r2SCAN+D3(BJ) predicts that triclinic As5P3 [P1] (P1 order with 75% unlike pairs) has a formation enthalpy of 0.04 eV/atom.

PBEsol gives monoclinic GaIn3N2Sb2 [Pm] (-1.2% uniaxial strain along [001]) (remark: doubtful: the average over energy may be far from the value at the Fermi level itself, and can even change the other way) a density of states within about 0.2 eV of the Fermi energy of 0.272 states/eV per atom.

LDA gives orthorhombic BaSr2Cu4 [Immm] a calculated energy band gap of 0.00 eV.

r2SCAN predicts that R-phase NiTi [P-3] (+1% uniaxial strain along [0001], other dimensions held) has an average distance from each atom to its closest neighbor of 2.468 angstrom, a min. Ti–1NN distance of 2.391 angstrom and a maximum first-shell bond length around titanium of 3.216 angstrom.

MACE-MPA-0 (machine-learned potential) gives cubic TiMnCoGa [F-43m] an average volume per atom of 12.7 Å3/atom.

PET-MAD-S 1.6+D3(BJ) (machine-learned potential) predicts that Anh-B (Mg14Si5O24) (+2% biaxial strain in the (001) plane) has an average volume per atom of 9.9 Å3/atom. Experimentally, unstrained Mg14Si5O24 (Pbam) has a volume of 9.72 Å³/atom (diffraction).

PBEsol+DMFT gives rhombohedral SrTiSb2 [R-3m] a maximum long-time d-shell magnetic moment in the paramagnetic phase of 0.129 μ_B, an instantaneous d-shell moment (maximum over sites) of 1.522 μ_B and a quasiparticle mass renormalisation of 1.163.

WC gives cubic HfAg4Zn [F-43m] a density of states within about 0.2 eV of the Fermi energy of 0.293 states/eV per atom.

bond-order (force field) gives Cd4Te3Se [P-43m] (-0.8% biaxial strain in the (001) plane) an average volume per atom of 32.1 Å3/atom.

r2SCAN predicts that orthorhombic RuAg6Pd2 [Immm] (on the lattice of RuPd2Pt6) (remark: doubtful) has a net magnetization of 0.23 μB/atom.

LDA predicts that BaYMn4P4 [P4/mmm] (at 4.5 GPa) has a density of states within about 0.2 eV of the Fermi energy of 0.893 states/eV per atom, a DOS spin polarization near EF of -13.10 % and a highest spin moment of any atom of 0.335 μ_B.

PET-MAD-S 1.6 (machine-learned potential) gives orthorhombic Sc3InS6 [Cmc2_1] (remark: without LO-TO splitting) a highest phonon wavenumber at q = 0 (without LO–TO splitting) of 366 cm^-1.

rVV10 gives triclinic C9H9ClN2O2 [P-1] (+2.4% biaxial strain in the (001) plane, other dimensions held) a harmonic mean of the directional hole effective masses of 2.834 m₀, a total energy per atom referenced to zero strain of 1.048 meV per atom and a direction-averaged in-plane stress σip (positive for tension) of 0.645 GPa.

HSE06 gives Eu2Zn7Al [P-4m2] (+2% uniaxial strain along [110]) a calculated energy band gap of 0.00 eV.

vdW-DF-cx gives orthorhombic Mn2Co3NiAu2N [Fmm2] (-2.25% biaxial strain in the (001) plane) a density of states within about 0.2 eV of the Fermi energy of 0.807 states/eV per atom, a DOS spin polarization near EF of -31.20 % and a highest spin moment of any atom of 2.966 μ_B.

PBEsol predicts that orthorhombic InPbI3 [Cmcm] has a bulk modulus B of 21 GPa.

r2SCANh predicts that rhombohedral In7Te10 [R32] (+1.5% biaxial strain in the (0001) plane, other dimensions held) has a calculated minimum direct energy gap of 1.856 eV.

r2SCAN gives cubic CuF2 (copper(II) fluoride) [Pa-3] a net magnetization of 0.33 μB/atom.

r2SCAN gives tetragonal MnNi2P [P4/mmm] a mass density of 7.545 g/cm3, an average distance from each atom to its closest neighbor of 2.509 angstrom, a cell parameter a of 3.548 angstrom, a unit-cell edge length c of 3.555 angstrom and an average P-site bond length (12 nearest neighbors) of 2.510 angstrom.

r2SCAN predicts that monoclinic W3CrO12 [Cm] (remark: doubtful: the cells may differ in a second way, such as a distortion that only some of them made, so their differences needn't come from the stated change) has a harmonic mean of the directional hole effective masses of 1.761 m₀.

r2SCAN gives tetragonal WTa5Al2 [P-4m2] a mass density of 13.96 g/cm3, an average distance from each atom to its closest neighbor of 2.639 angstrom, a cell parameter a of 5.138 angstrom, a unit-cell edge length c of 5.149 angstrom and an average Ta-site bond length (14 nearest neighbors) of 2.989 angstrom.

PET-OMat-S (machine-learned potential) gives V2Pd2GeSi [Pmc21] an average volume per atom of 14.7 Å3/atom.

rev-vdW-DF2 gives SbPSe4 [P-1] an average volume per atom of 26.9 Å3/atom.

r2SCAN predicts that orthorhombic Sb2TeO6 [Cmce] (remark: doubtful: it relaxed to a cell whose proportions differ from the given one's by over 8%) has a harmonic mean of the directional hole effective masses of 1.561 m₀ and a median energy of optical transitions of 7.152 eV.

PBEsol predicts that a two-dimensional structure of Bi2Sb2STe5 has an ionisation energy of 5.06 eV.

LAK gives hexagonal TaVSi [P-62m] a density of states within about 0.2 eV of the Fermi energy of 0.227 states/eV per atom, a DOS spin polarization near EF of -20.23 % and a highest spin moment of any atom of 1.366 μ_B.

r2SCANh gives monoclinic Ca2MnSbO6 [C2/m] (+2.4% shear strain between [001] and [010]) (remark: not the ground state) a calculated energy band gap of 2.02 eV.

HSE06+BSE gives monoclinic C2H6O6 [P2_1/c] an EB of the lowest-lying direct exciton of 3.146 eV.

LDA gives orthorhombic NiCuAl [Imma] a density of states within about 0.2 eV of the Fermi energy of 0.484 states/eV per atom.

r2SCAN+rVV10 gives cubic Ta7Pd [Pm-3] a density of states within about 0.2 eV of the Fermi energy of 1.057 states/eV per atom.

PET-OMat-S (machine-learned potential) gives NiAg2CuAl4 [P3m1] an average volume per atom of 15.3 Å3/atom.

r2SCAN predicts that hexagonal ScRhGe [P-62m] (-1.6% uniaxial strain along [11-20]) has a calculated energy band gap of 0.00 eV.